| formula | symmetry | case | measured | method | remark | result |
|---|---|---|---|---|---|---|
| Ga2B2P3Sb | R3m | - | - | HSE | - | formation energy -0.15 eV per atom |
| zinc-blende AlAs | F-43m | -0.75% biaxial strain in the (001) plane | unstrained AlAs (F-43m): density 3.73 g/cm³ (300 K) | r²SCAN | - | density 3.730 g/cm³; mean distance to the nearest neighbour 2.452 Å; shortest distance from As to its first shell of neighbours 2.452 Å; longest distance from As to its first shell of neighbours 2.452 Å; strain normal to the (001) plane 0.709 % |
| stannite ZnAg2SiSe4 | I-42m | - | - | HSE | - | volume 24.4 Å³ per atom |
| Al4FeMn3 | P4/mmm | - | - | GGA-PBEsol | - | largest spin moment on one atom 2.037 μB |
| SrNaSeCl | R3m | - | - | MS2 | doubtful | hole mass (harmonic mean over directions) 1.161 m_e |
| SnHfSr2O6 | C2/m | - | - | LDA | - | calculated band gap 4.32 eV |
| TiVTaS6 | P3m1 | on the lattice of TiSnTaS6 | - | r2SCAN+D3(BJ) | - | calculated band gap 0.00 eV |
| Pt5Fe4 | I4/mmm | - | - | r2SCAN+SOC | - | calculated band gap 0.00 eV |
| Mg4SnSe5 | Immm | - | - | PET-OMAD-S (machine-learned potential) | - | lowest optical phonon at the zone centre (negative if imaginary) 62.24 cm⁻¹ |
| PdGeTe | F-43m | - | - | HSE | - | formation energy -0.30 eV per atom |
| AuSrO2 | C2/m | - | - | GGA-PBEsol | - | calculated band gap 1.39 eV |
| AlGa5InSb7 | R3m | - | - | rev-vdW-DF2 | doubtful: it includes the strain energy of another functional's geometry | formation energy -0.11 eV per atom |
| Kr | P6_3/mmc | under 2 GPa pressure | - | r2SCAN+D3(BJ) | without LO-TO splitting | highest zone-center phonon 94 cm⁻¹ |
| MoZnAl2 | I-4m2 | - | - | WC | - | lowest optical phonon at the zone centre (negative if imaginary) 149.8 cm⁻¹ |
| SnSrCs2Te4 | I-42m | - | - | HSE | - | formation energy -1.07 eV per atom |
| Sn2GeSi | R3m | -3% biaxial strain in the (0001) plane | - | LDA | - | energy relative to the unstrained cell 22.07 meV/atom; mean in-plane stress, positive in tension -4.437 GPa |
| WZrGeSi3 | P4mm | - | - | GGA-PBEsol | - | formation energy -0.38 eV per atom |
| hexagonal GaP | - | - | GaP (P63mc): band gap 2.19 eV (nanostructure, film, 10 K, photoluminescence excitation) | GGA-PBEsol | - | calculated smallest direct gap 1.288 eV |
| SrSi2-type BaSi2 | - | -2% isotropic strain within the (111) plane | BaSi2 (orthorhombic, Pnma): highest zone-centre phonon 486 cm⁻¹ (film, Raman microscopy) | SG4 | without LO-TO splitting | highest zone-center phonon 408 cm⁻¹ |
| Pb3AuBa | I4mm | - | - | AM05 | - | bulk modulus 45 GPa |
| InHf | P4/nmm | - | - | AM05 | - | density of states within about 0.2 eV of the Fermi level 0.678 states/eV per atom; mean Fermi velocity 4.290 10⁵ m/s |
| antiperovskite ZnCo3C | - | - | - | HSEsol | doubtful | volume 10.1 Å³ per atom |
| AuGaSSe | R3m | on the lattice of InGaSSe | - | rVV10 | - | density of states within about 0.2 eV of the Fermi level 0.673 states/eV per atom |
| SnPdSc | P6_3mc | - | - | LDA | doubtful | density of states within about 0.2 eV of the Fermi level 0.827 states/eV per atom |
| hexagonal VSi2 | - | - | - | rSCAN | doubtful: it includes the strain energy of another functional's geometry | energy relative to the P6422 structure -0.01 meV/atom |
| TaNb2Si2 | P4/mbm | - | - | HISS | - | volume 15.5 Å³ per atom |
| Pb2MgSSe2 | Cmc2_1 | - | - | SCAN | - | calculated band gap 1.48 eV |
| BiSr2SbO6 | R-3 | under 4 GPa pressure | - | evGW0@r2SCAN | - | calculated band gap 3.83 eV |
| AlCaNaH6 | F-43m | - | - | HSE | - | calculated band gap 3.21 eV |
| AgPd2Lu | P4/mmm | - | - | PET-OMat-S (machine-learned potential) | - | lowest optical phonon at the zone centre (negative if imaginary) 101.4 cm⁻¹ |
| TiMoVCrC2 | P4mm | - | - | HSEsol | - | density of states within about 0.2 eV of the Fermi level 0.259 states/eV per atom; shear modulus (Hill average) 183.0 GPa; Young's modulus (Hill average) 453.6 GPa; elastic constant C11 535.1 GPa; elastic constant C12 203.9 GPa; elastic constant C13 149.4 GPa |
| MoVSi2 | P2/m | - | - | LAK | - | density of states within about 0.2 eV of the Fermi level 0.627 states/eV per atom; mean Fermi velocity 5.594 10⁵ m/s |